Simulation summary

According to HISS, the (10-10) face of SnAuGd (P63mc) (12.1 Å thick layer) has a net moment of 2.43 μB per atom.
According to r2SCAN, W4Lu3YN12 (C2) has a hole mass (harmonic mean over directions) of 0.901 m_e and an energy of mixing from YWN3 and LuWN3 in the C2/c structure of 6.176 meV/atom.
According to r2SCAN+D3(BJ)-ATM, Y substituting for Hf in HfGeO4 (P4/nbm) (1 in 8) has a net spin moment of the cell of 1 μB and a largest spin moment on one atom of 0.036 μB.
According to PBEsol, AgCu19 (P-1) has a density of states within about 0.4 eV of the Fermi level of 0.295 states/eV per atom.
According to PBEsol, V_{Ga} (q = 0) (site 1 of 3) in Ga3NAsSb (Cm) (cell size N_atoms = 36) has a density of states within about 0.4 eV of the Fermi level of 0.169 states/eV per atom.
According to HSE06, TlIO4 (I41/a) has a calculated smallest direct gap of 3.915 eV.
According to GW (G0W0@PBEsol), Pb7S5SeTe (Cm) has a calculated widest gap near the Fermi level of 0.701 eV and a calculated gap between filled and empty levels of 0.701 eV.
At the PBEsol level, IrLaGe (P213) shows a volume of 22.4 Å³ per atom.
At the BEEF-vdW level, V_{Cl} (q = 0) (site 3 of 3) in ZnTlCl3 (Cc) (30 atoms per supercell, pure elements as reference) (remark: doubtful: it includes the strain energy of another functional's geometry) shows a defect formation energy of 3.45 eV.
At the GW (G0W0@r2SCAN) level, Ag substituting for Zn (site 2 of 2) in MgZn4O5 (Immm) (1 in 20) shows a calculated widest gap near the Fermi level of 1.734 eV and a calculated gap between filled and empty levels of 1.734 eV. When Mg0.2Zn0.8O (wurtzite, P63mc) is measured, the band gap is 3.58 eV (film, 300 K, UV-Vis transmittance and reflectance).
At the B1WC level, a neutral As vacancy (4-fold site) in NaBe4As3 (R-3m) (32-atom cell) shows a calculated widest gap near the Fermi level of 0.498 eV and a calculated gap between filled and empty levels of 0.000 eV.
At the PBEsol level, the (11-20) surface of CsNaHgF6 (P312) (11.8 Å film) shows a mean distance to the nearest neighbour of 2.131 Å, a distance between the film's outermost nuclei of 11.21 Å and a shortest distance between two atoms of 1.938 Å.